First-principles data

When Pd₂Ti (space group I4/mmm, no. 139) (uniaxial [100] strain of +2%) is calculated with LDA, the lowest q = 0 optical phonon frequency ν_opt (minus sign if imaginary) is 142.9 cm^-1.

When ZnBaTe₂O₇ (space group Ama2, no. 40) (biaxial ε_∥ = -2%, (001) plane) is calculated with r²SCAN, the lowest q = 0 optical phonon frequency ν_opt (minus sign if imaginary) is 57.56 cm^-1.

We ran MACE-MPA-0 (machine-learned potential) on Sc₂GeSe (space group R-3m, no. 166) and found that its lowest q = 0 optical phonon frequency ν_opt (minus sign if imaginary) is 132.5 cm^-1.

We ran PBEsol on Ga3AlSb3As (space group Pm) and found that its lowest q = 0 optical phonon frequency ν_opt (minus sign if imaginary) is 41.35 cm^-1.

When AuCaAs (space group P6₃mc, no. 186) is calculated with BEEF-vdW, the lowest q = 0 optical phonon frequency ν_opt (minus sign if imaginary) is 16.72 cm^-1.

When TaKF₆ (space group Fm-3m, no. 225) is calculated with r²SCAN (remark: doubtful: two programs disagree under PBEsol), the lowest q = 0 optical phonon frequency ν_opt (minus sign if imaginary) is 14.78 cm^-1.

When CdSn₂S₂Se (space group P3m1, no. 156) is calculated with PBEsol, the lowest q = 0 optical phonon frequency ν_opt (minus sign if imaginary) is 55.59 cm^-1.

We ran rev-vdW-DF2 on rhombohedral WS₂ and found that its lowest q = 0 optical phonon frequency ν_opt (minus sign if imaginary) is 290.9 cm^-1, its average lattice thermal conductivity at 300 K is 120.3 W/m·K, its lattice thermal conductivity κ_⊥ (normal to c) at 300 K is 179.0 W/m·K, its lattice thermal conductivity in the c direction at 300 K is 3.071 W/m·K and its κ_l,avg (300 K, no isotope scattering) is 165.6 W/m·K. When WS2 (P63/mmc) is measured, the thermal conductivity is 53 W/(m K) (bilayer), the thermal conductivity is 124 W/(m K) (in the basal plane, 295 K) and the thermal conductivity is 1.7 W/(m K) (along c, 295 K).

When ZnPd₃ (space group Pm-3m, no. 221) ((001) biaxial strain, ε_∥ = +1.5%, ε_⊥ = 0) is calculated with r²SCAN, the lowest q = 0 optical phonon frequency ν_opt (minus sign if imaginary) is 120.3 cm^-1.

We ran PET-OMat-S (machine-learned potential) on GaPt₂Zr₂P (space group I-42d, no. 122) and found that its lowest q = 0 optical phonon frequency ν_opt (minus sign if imaginary) is 73.60 cm^-1, its average lattice thermal conductivity at 300 K is 4.639 W/m·K, its lattice thermal conductivity κ_⊥ (normal to c) at 300 K is 4.966 W/m·K, its lattice thermal conductivity in the c direction at 300 K is 3.983 W/m·K and its κ_l,avg (300 K, no isotope scattering) is 4.703 W/m·K.

We ran PBEsol on NiRu₂W (space group P4/mmm, no. 123) (in the NbRu₂Ni lattice) and found that its lowest q = 0 optical phonon frequency ν_opt (minus sign if imaginary) is 99.55 cm^-1.

We ran PBEsol on Ca₂Ge (space group Fm-3m, no. 225) and found that its lowest q = 0 optical phonon frequency ν_opt (minus sign if imaginary) is 159.5 cm^-1, its average lattice thermal conductivity at 300 K is 5.369 W/m·K and its κ_l,avg (300 K, no isotope scattering) is 5.535 W/m·K.